[PET-OMat-S (machine-learned potential)] Al3Cu3Pt [R3m, rhombohedral], neutral Pt-on-Al antisite (next to 6 Al and 6 Cu), 28-atom cell, from the pure elements: ΔEf = -1.17 eV
[DFT-r2SCAN] Cu3Au-type Mn3Sb(111) slab, 4.3 Å film: ⟨dNN⟩ = 2.656 Å, slab thickness between the outermost nuclei = 2.969 Å, shortest interatomic distance d_min = 2.635 Å
[PBEsol0] MoLaO4F [C2/m, monoclinic], substitutional P on the O site (site 1 of 3), 1 in 16: calculated highest occupied to lowest unoccupied eigenvalue gap = 2.267 eV, net spin magnetic moment per cell = 1 μ_B, maximum local spin moment = 0.368 μ_B
[MS-PBEl] AgIn [P21/m], (100) surface, 13.0 Å film (remark: doubtful: it includes the strain energy of another functional's geometry): surface energy = 0.52 J/m²
[HSE12s] NbAlO4 [C2/c, monoclinic], neutral Nb vacancy defect, 24-atom cell (remark: doubtful): calculated width of the largest electronic gap close to EF = 1.087 eV
[TM] SnGe3Si10 [Cm, monoclinic], neutral Ge vacancy defect (site 3 of 3), 28-atom cell, from the pure elements (remark: doubtful: it includes the strain energy of another functional's geometry): ΔEf = 2.84 eV
[mBEEF] CuPdPtFe [I-4m2, tetragonal], neutral Cu-on-Fe antisite, 32-atom cell, from the pure elements (remark: doubtful: it includes the strain energy of another functional's geometry): ΔEf = 0.64 eV
[r²SCAN+rVV10] ordered Hf0.2Zr0.8Zn [P4/mmm, tetragonal]: V/N = 18.0 A^3/atom
[DFT-r2SCAN] FeSi-type OsSi [P213, cubic]: V/N = 13.5 A^3/atom; vs experiment: volume = 13.22 Å³/atom (diffraction)
[HSE12s] Al2ScLa [Fm-3m, cubic], substitutional Mn on the Sc site, 1 in 8: electronic density of states near the Fermi level (within about 0.4 eV) = 0.387 states/eV per atom, electron spin polarization in an energy window around EF = 1.93 %, net spin magnetic moment per cell = 4.843 μ_B, maximum local spin moment = 4.786 μ_B
[DFT-r2SCAN] Rh2La5Ge [Fmmm, orthorhombic], substitutional As on the Ge site, 1 in 4: electronic density of states near the Fermi level (within about 0.4 eV) = 0.843 states/eV per atom
[DFT-PBEsol] Al5GaSb6 [Pmm2, orthorhombic], substitutional Si on the Al site (site 2 of 3), 1 in 10: calculated width of the largest electronic gap close to EF = 0.376 eV, calculated highest occupied to lowest unoccupied eigenvalue gap = 0.000 eV
[DFT-PBEsol] InSbSe2 [R-3m, rhombohedral], substitutional As on the Se site, 1 in 14: substitution energy = 0.59 eV
[DFT (LDA)] AgCuCr2SbS6 [C2, monoclinic] (remark: doubtful: it includes the strain energy of another functional's geometry): ΔHf = -0.37 eV atom⁻¹
[HISS] CdSiN2(010) slab [Pna21, orthorhombic], 13.3 Å film: electron affinity χ = 3.27 eV
[DFT-r2SCAN] VPtS4 [C2/m], neutral S vacancy (next to 2 Pt and 1 V), 36-atom cell: electronic density of states near the Fermi level (within about 0.4 eV) = 0.292 states/eV per atom, electron spin polarization in an energy window around EF = 55.91 %, net spin magnetic moment per cell = 6.53 μ_B, maximum local spin moment = 1.358 μ_B